{"formula": "Nb2Mg4O9", "sg": "P2_1/c, #14", "xc": "HSE06", "volume per atom [A^3/atom]": 10, "observed": "Nb2Mg4O9 (P-3c1): volume 10.79 Å³/atom (diffraction)"}
{"formula": "cubic InAs", "sg": "F-43m, #216", "xc": "HSE06", "Nv*K* (electrons, HSE06)": 0.8, "HSE06 electron effective mass along the lightest direction [m0]": 0.03, "largest principal electron effective mass (HSE06) [m0]": 0.03, "assured electron complexity factor (HSE06)": 0.8, "assured electron DOS mass mde calculated with the HSE06 hybrid functional [m0]": 0.02, "HSE06 minimum same-k energy spacing from the lowest conduction band to the next near the conduction band minimum (up to 5 eV) [eV]": 3.80}
{"formula": "Be2MgTe3", "sg": "Imm2, #44", "xc": "PBEsol", "heat of formation [eV/atom]": -0.5}
{"formula": "ZnCN2", "sg": "I-42d, #122", "case": "temperature: 600, bands: hse06, doping: 19", "xc": "r2SCAN's bands fitted to HSE06's (with spin-orbit coupling)", "band gap (+) or band overlap (−) of the band structure used, in HSE06 with SOC [eV]": 4.93}
{"formula": "fluorite CdF2", "sg": "Fm-3m", "xc": "Boltzmann equation in r2SCAN", "fractional contribution of intermode tunnelling to κph at T = 300 K from the phonon Boltzmann equation in r2SCAN [%]": 9.15, "highest-to-lowest directional ratio of lattice thermal conductivity κl at 300 K obtained by solving the BTE with r2SCAN force constants": 1.00, "smallest principal value of the lattice thermal conductivity tensor at 300 K from the Boltzmann transport equation with r²SCAN [W/m-K]": 4.46, "mean relative phonon linewidth at 300 K (BTE, r2SCAN) [%]": 7.20, "orientationally averaged κ_lat at 300 K from r2SCAN [W/m-K]": 4.46, "observed": "thermal conductivity 4.4 W/(m K) (300 K, steady-state longitudinal heat flow)"}
{"formula": "Ta3In2S6", "sg": "P-62m, #189", "xc": "r2SCAN", "net magnetization [μB per atom]": 0.0}
{"formula": "Sr2Al2SiO7", "sg": "Cmm2", "xc": "DD-RSH-CAM with spin-orbit coupling", "calculated E_gap [eV]": 8.1, "observed": "Sr2Al2SiO7 (tetragonal, P-421m): optical gap 5.72 eV (powder, host absorption edge, undoped, diffuse reflectance)"}
{"formula": "monoclinic AgO", "case": "wavelength: 589", "xc": "HSE06 with independent particles, at long wavelengths", "static refractive index (HSE06, independent-particle approximation)": 3.04, "zero-frequency IPA birefringence from the HSE06 band structure": 0.830}